{"formula": "ε-InSe", "measured": "band gap = 1.31 eV (4 K, near-band-edge photoluminescence peak)", "xc": "PBE+D3", "calculated bandgap energy [eV]": 0.3}
{"formula": "tetragonal TiNbO4(100) surface", "sg": "I-4m2, No. 119", "case": "7.9 Å film", "xc": "GGA-PBE", "calculated bandgap energy [eV]": 0.0}
{"formula": "Pb4SnS2Te3", "sg": "R-3m", "xc": "BLYP", "calculated bandgap energy [eV]": 0.5}
{"formula": "orthorhombic TaWMo2", "sg": "Cmm2, No. 35", "xc": "GGA-PBEsol", "calculated bandgap energy [eV]": 0.0}
{"formula": "trigonal HfSTe", "sg": "P3m1, No. 156", "case": "2D sheet, 2 layers", "xc": "LDA (VWN)", "calculated bandgap energy [eV]": 0.0}
{"formula": "4H-GaSe", "measured": "GaSe (P63mc): band gap = 3.5 eV (film, 1 layer, 77 K, scanning tunnelling spectroscopy)", "xc": "LDA", "calculated bandgap energy [eV]": 0.6}
{"formula": "hexagonal CdTe(11-20) surface", "sg": "P63mc, No. 186", "case": "6.9 Å film", "measured": "CdTe (P63mc): band gap = 1.47 eV (film, UV-Vis absorption)", "xc": "HSE", "calculated bandgap energy [eV]": 2.7}
{"formula": "Ta2Si", "case": "(101)-oriented film, about 10 Å thick, with Pb for the outermost Si", "xc": "r²SCAN", "calculated bandgap energy [eV]": 0.0}
{"formula": "GaN(10-10) surface", "case": "5.5 Å film", "measured": "bulk GaN (wurtzite, P63mc): band gap = 3.42 eV", "xc": "PBE0@PBE", "calculated bandgap energy [eV]": 3.8}
{"formula": "wurtzite GaP", "sg": "P63mc", "case": "(10-10) surface, 13.4 Å film", "measured": "GaP (P63mc): band gap = 2.19 eV (nanostructure, film, 10 K, photoluminescence excitation)", "xc": "revPBE+D3", "calculated bandgap energy [eV]": 1.5}
{"formula": "monoclinic Pb2Ge2TeSe3", "sg": "Cm, No. 8", "xc": "PBEsol0", "calculated bandgap energy [eV]": 1.4}
{"formula": "Sn2Si2S4Te3Se", "case": "2D sheet", "xc": "GGA-PBE", "calculated bandgap energy [eV]": 0.0}